First-principles data

Mg-Pt-Sn compound MgPtSn (space group No. 216) by r²SCAN -> volume 20.8 Å³ per atom
Li₄Be₂GeSi (space group No. 187) by r²SCAN -> volume 14.1 Å³ per atom
CsAgTeBr (space group No. 129) by r2SCAN+rVV10 -> volume 35.6 Å³ per atom
CsSb₂I₅Cl₂ (space group No. 42) by r2SCAN+rVV10 -> volume 41.1 Å³ per atom
sodium barium copper oxide NaBa₂CuO₄ (space group No. 139) by r2SCAN+rVV10 -> volume 15.8 Å³ per atom
scandium silver antimonide ScAgSb₂ (space group No. 129) by PBEsol -> volume 21.8 Å³ per atom
lead mercury fluoride PbHgF₄ (space group No. 166) by r²SCAN -> volume 15.7 Å³ per atom
HfSiTe₄ (space group No. 36) by HSE06+D3 -> volume 26.5 Å³ per atom
copper tin telluride Cu₂SnTe₃ (space group No. 6) by rev-vdW-DF2 -> volume 25.8 Å³ per atom
rubidium copper rhodium bromide RbCu₂RhBr₆ (space group No. 162) by r2SCAN+rVV10 -> volume 30.3 Å³ per atom
1T-Sc₂CCl₂ by r2SCAN+D4 -> volume 18.2 Å³ per atom
Cs-Rb-Au compound CsRbAu (space group No. 62) by r²SCAN -> volume 46.4 Å³ per atom
osmium beryllium silicide OsBe₂Si (space group No. 216) by HSE06 -> volume 10.8 Å³ per atom
P-copper tungsten sulfide by r2SCAN+rVV10 -> volume 21.5 Å³ per atom
Ce₂AsON (space group No. 156) by r²SCAN -> volume 18.5 Å³ per atom
Ca2IBrF2 (space group P4mm) by vdW-DF3-opt2 -> volume 21.7 Å³ per atom
francium lanthanum oxide FrLaO₂ (space group No. 194) by HSE06 -> volume 21.7 Å³ per atom
NbNTeO₇ (space group No. 5) by r2SCAN+D4 -> volume 14.3 Å³ per atom
Nd-Zn compound NdZn₂ (space group No. 74) by r²SCAN -> volume 21.1 Å³ per atom [observed: volume = 21.44 Å³/atom (diffraction)]
PbPo6Te2 (space group P4/nmm), no spin by r²SCAN -> volume 36.4 Å³ per atom
LiAlS2 (space group P41212) by r²SCAN -> volume 20.5 Å³ per atom
barium tin phosphide BaSnP (space group No. 129) by r²SCAN -> volume 32.7 Å³ per atom
CdSbS₂Br (space group No. 12) by r2SCAN+rVV10 -> volume 24.5 Å³ per atom [observed: volume = 24.56 Å³/atom (293 K, diffraction)]
Ba3Pd (space group P-3m1) by r²SCAN -> volume 51.6 Å³ per atom
potassium scandium vanadium oxide K₃Sc₂V₃O₁₂ (space group No. 230) by r²SCAN -> volume 13.8 Å³ per atom
RbBSe₃ (space group No. 14) by r2SCAN+rVV10 -> volume 26.4 Å³ per atom [observed: volume = 26.77 Å³/atom (diffraction)]
rubidium iridium phosphide RbIr₂P₂ (space group No. 139) by r²SCAN -> volume 21.2 Å³ per atom
lithium zinc aluminum silicide Li₂ZnAlSi₂ (space group No. 115) by r²SCAN -> volume 16.9 Å³ per atom
Zr-Ni-Ir-Bi compound Zr₃NiIr₂Bi₃ (space group No. 44) by r²SCAN -> volume 21.8 Å³ per atom
ThCoBN (space group No. 129) by r²SCAN -> volume 12.4 Å³ per atom
bismuth(I) chloride (BiCl) (space group No. 12) by PBE+D3 -> volume 30.9 Å³ per atom
caesium hexafluorozirconate (Cs₂ZrF₆) (space group No. 164) by r²SCAN -> volume 19.6 Å³ per atom [observed: volume = 19.81 Å³/atom (diffraction)]